Computed values

Formula, Space group, System, Method, Remark, Result, experimental value
antifluorite Ca2Ge, -, "neutral Ge vacancy, supercell size: 48 atoms", PBEsol, "doubtful: the moment doesn't fit the electron count, so bands are partly filled on this k-mesh", computed widest DOS gap near the Fermi level EF 0.285 eV; computed HOMO-LUMO energy gap ΔEHL 0.000 eV, -
tetragonal HfSiS, "P4/nmm, No. 129", -, PET-OMat-S+D3(BJ) (machine-learned potential), -, V/N 16 Å³/atom, volume = 16.52 Å³/atom (diffraction)
orthorhombic TaNb2Ge6, "C222, No. 21", -, PET-MAD-S 1.6 (machine-learned potential), -, Voigt–Reuss–Hill shear modulus 115.9 GPa; Young's modulus E in the Hill approximation 272.2 GPa; ω_max(Γ) of the simulation cell 252.9 1/cm; energy relative to the composition-weighted average of TaGe2 and NbGe2 in their P6222 forms 0.065 meV per atom, -
AuAg, R-3m, "(11-20) surface, 4.4 Å film", PW91, doubtful, density of states N(E) averaged over approximately EF ± 0.2 eV 0.293 states/eV per atom, -
monoclinic SnPtS2Se2, "P2/m, No. 10", "2D slab, N = 2 layers", LDA, -, ionisation energy 6.1 eV, -
trigonal Sc2InN3(10-10), "P-3m1, No. 164", 11.2 Å thin film, PBEsol, -, computed E_gap 0.3 eV, -
MgMnGe, -, "slab cut parallel to the (001) plane, roughly 13 angstroms thick", LDA, -, work function φ 3.7 eV, -
monoclinic In6Se5S, "Cm, No. 8", "2D slab, N = 2 layers", PBE+D3(BJ), -, mean NN distance 2.630 Å; thickness between the outermost atoms 13.71 Å; mean interlayer spacing ⟨d⟩ 8.292 Å, -
GeSb2SeTe3, -, "neutral Se vacancy in a sheet, supercell size: 28 atoms", PBE, doubtful, conduction band minimum below the vacuum level 4.0 eV, -
Na4Cl3F, Pm-3m, -, PBE, doubtful: the cell and its end members may not have kept one structure, energy relative to the composition-weighted average of NaF and NaCl in their Fm-3m forms 76.21 meV per atom, -
monoclinic InGa3AlP4As, "Cm, No. 8", -, r2SCAN, -, formation energy -0.5 eV per atom, -
cubic TaV4Cr, "F-43m, No. 216", "Nb incorporated on the Ta sublattice, site fraction 1/4", PBE, -, substitution energy E_sub 0.2 eV, -